{"compound": "C5H6N2O5", "space_group": "P-1", "system": "at 4 GPa", "measured": "C5H6N2O5 (P-1) at ambient pressure: volume = 9.51 Å³/atom (298 K, diffraction)", "method": "PET-OMAD-S+D3(BJ) (machine-learned potential)", "volume per atom [A^3/atom]": 7.3}
{"compound": "VRe2", "space_group": "Fd-3m", "method": "LDA (VWN)", "magnetic moment per atom [μB/atom]": 0.10}